Computed values

Formula; Space group; Case; Theory; Result; measured
La3Y3P2As4; C2, monoclinic; uniaxially strained by +3% along [010]; r²SCAN; "electronic density of states near the Fermi level (within about 0.4 eV) 0.086 states/eV per atom; E_strain 8.138 meV per atom; axial stress under uniaxial loading (tensile positive) 3.285 GPa"; -
MnFePtNi9; P4mm, tetragonal; -; WC; net spin moment 1.00 μB/atom; -
AlSI; P2_1/m, monoclinic; -; LDA; bulk modulus B 18 GPa; -
NiMoO4; Cmcm, orthorhombic; +−+− spin arrangement; r²SCAN; "largest on-site spin moment 1.634 μ_B; total energy relative to the ferromagnetically initialised calculation -10.49 meV per Ni atom"; NiMoO4 (C2/m): ordered moment = 1.62 μB (for Ni, 1.5 K, neutron powder diffraction)